First-principles data

## rhombohedral ZnWF₆ [R3̄, no. 148]
PET-OMat-S (machine-learned potential) results
volume: 14.9 Å³/atom

## trigonal WVS₄ [P3̄m1, no. 164]
r²SCAN+rVV10 results
density of states within about 0.4 eV of the Fermi energy: 0.147 states/eV per atom
spin polarisation of the electronic states near the Fermi level: -35.27 %
largest local spin magnetic moment μ_spin: 0.966 Bohr magnetons

## rhombohedral SrPbTiSnO₆ [R3m, no. 160], -1.5% axial strain in the [0001] direction
PBE results
remark: doubtful
hole effective mass m_h* harmonically averaged over directions: 1.376 m_e

## cubic SrZrO₃ [Pm3̄m, no. 221], under 1.5 GPa
PBEsol results
volume: 14.0 Å³/atom
expt.: SrZrO3 (Pnma) at ambient pressure: volume 13.79 Å³/atom (diffraction)

## hexagonal SiC [P6₃mc, no. 186]
HSE06@PBE results
computed smallest direct gap: 4.135 eV
expt.: SiC (3C, F-43m): smallest direct gap 6.0 eV (298 K)

## elpasolite Cs₂AgSbCl₆
PBE results
volume: 32.1 Å³/atom
expt.: volume 30.32 Å³/atom (213 K, diffraction)

## trigonal Ga₂PAs [P3m1, no. 156], (0001) plane strained biaxially by +1.6%
MACE-MPA-0+D3(BJ) (machine-learned potential) results
energy difference ΔE with respect to the unstrained lattice: 5.789 meV per atom
avg. in-plane stress (+ = tension): 2.622 GPa

## GaTeCl, atomically thin sheet
rSCAN results
computed bandgap: 2.70 eV

## orthorhombic ScCrH₂ [Pmmm, no. 47], ε = +2% along [001], all other strain components zero
PBE results
magnetic moment per atom: 0.55 Bohr magnetons per atom

## orthorhombic Ta₂NbVSi₄ [Pmmm, no. 47]
PBE results
density of states within about 0.2 eV of the Fermi energy: 0.516 states/eV per atom

## orthorhombic AgCuAs₂S₂ [Pmn2₁, no. 31], -1% axial strain in the [100] direction
PBEsol results
longest Ag bond length in the first coordination shell: 2.521 Å
mean lateral strain ε_lat: 0.311 %

## In2SbBi [P21/m], +2.4% biaxial strain in the (001) plane
PBEsol results
longest Bi bond length in the first coordination shell: 3.113 Å
relative change in the (001) interplanar spacing: -2.656 %